First-principles data

1. chalcopyrite LiGaSe2: TM calculated band gap 2.40 eV [experimental value: band gap 3.3 eV (powder, diffuse reflectance)]
2. NaLi2Rh3S6 [R-3]: r2SCAN calculated band gap 1.21 eV
3. ordered AlAs0.75Sb0.25 [P-4m2]: vdW-DF3-opt2 volume 24.7 Å³ per atom
4. V7Cr [I4/mmm]: optB86b-vdW calculated band gap 0.00 eV